DFT results

[r2SCAN meta-GGA] InB4N5 (Imm2, No. 44), at 1.5 gigapascals: mean atomic volume = 7.3 A^3/atom
[PET-OMAD-S+D3(BJ) (machine-learned potential)] Te2P2Se (C2/m): mean atomic volume = 22.0 A^3/atom
[HISS] Al7NP3As3 (R3m, No. 160): mean atomic volume = 19.7 A^3/atom
[MACE-MPA-0 (machine-learned potential)] Ca3FeNb2O9 (P-3m1, No. 164): mean atomic volume = 12.9 A^3/atom
[r2SCAN meta-GGA] PbO (P63/mmc): mean atomic volume = 17.4 A^3/atom; vs measured: PbO (P4/nmm): volume = 19.63 Å³/atom (78 K, diffraction)
[MACE-MPA-0 (machine-learned potential)] InGa3Sb3As (Pmm2, No. 25), ε_[100] = +1.5%, uniaxial: mean atomic volume = 29.9 A^3/atom
[HSE06 hybrid DFT] CdHg5Te6 (P3m1), +0.8% uniaxial strain along [0001]: mean atomic volume = 35.4 A^3/atom
[r2SCAN meta-GGA] strontium orthogermanate (I4/mmm, No. 139): mean atomic volume = 13.0 A^3/atom
[MACE-MPA-0 (machine-learned potential)] AlLaSn (P4/nmm, No. 129): mean atomic volume = 26.9 A^3/atom
[DFT-LDA] Zr2TaVN4 (P3m1, No. 156): mean atomic volume = 10.4 A^3/atom
[r2SCAN meta-GGA] Ti4C2PS (P-6m2, No. 187): mean atomic volume = 12.5 A^3/atom
[PET-OMAD-S+D3(BJ) (machine-learned potential)] K2NaSbS2Se2 (Fmm2, No. 42): mean atomic volume = 25.4 A^3/atom
[OFR2] dicopper tin trisulfide (Cc, No. 9): mean atomic volume = 19.7 A^3/atom; vs measured: volume = 20.06 Å³/atom (293 K, diffraction)
[PBEsol+D3(BJ)] Mg2SiO4 (Fd-3m), +1.5% uniaxial strain along [111]: mean atomic volume = 9.4 A^3/atom; vs measured: unstrained Mg2SiO4 (Fd-3m): volume = 9.36 Å³/atom (diffraction)
[AM05] Heusler VCo2Al: mean atomic volume = 11.5 A^3/atom
[HSE06 hybrid DFT] Rh2Ni2Mg3In (Fmmm), +3% biaxial strain in the (100) plane: mean atomic volume = 15.1 A^3/atom